Simulation summary

1. ordered Mg0.75Zn0.25O (Imm2): DFT-r2SCAN lattice parameter along the a axis 3.482 Å, b 16.92 Å, length of lattice vector c 6.014 Å
2. 15R-ZnS (R3m), Sb substituting for S (site 4 of 5), 6.67% Sb: DFT-PBEsol lattice parameter along the a axis 3.806 Å, length of lattice vector c 47.23 Å, average distance from the dopant site to its 4 nearest neighbors 2.545 Å, per-atom volume change ΔV/V0 2.660 %
3. Ba2InMg6 (C2/m): DFT-r2SCAN lattice parameter along the a axis 10.72 Å, b 6.919 Å, length of lattice vector c 7.429 Å, calculated density 3.249 g/cm³, mean distance to the closest neighbouring atom 3.097 Å, interaxial angle β in the conventional cell 96.77 degrees
4. S7Y8 (I4/mmm): DFT-r2SCAN lattice parameter along the a axis 7.781 Å, length of lattice vector c 11.01 Å
5. Co3NRh (Pm-3m): DFT-r2SCAN lattice parameter along the a axis 3.762 Å
6. Ir4ScY3 (P4/mmm): DFT-r2SCAN lattice parameter along the a axis 3.304 Å, length of lattice vector c 13.95 Å
7. AgAs2In3Se2 (P-4m2): DFT-r2SCAN lattice parameter along the a axis 4.289 Å, length of lattice vector c 12.32 Å
8. GeS3Sn (P2_1/c): r2SCAN+rVV10 lattice parameter along the a axis 7.285 Å, b 10.11 Å, length of lattice vector c 6.855 Å, calculated density 3.919 g/cm³, mean distance to the closest neighbouring atom 2.297 Å, interaxial angle β in the conventional cell 105.1 degrees; vs measured: b = 10.22, c = 6.873 Å (on the paper's own axes), density 3.879 g/cm³ (monoclinic, calculated from X-ray cell)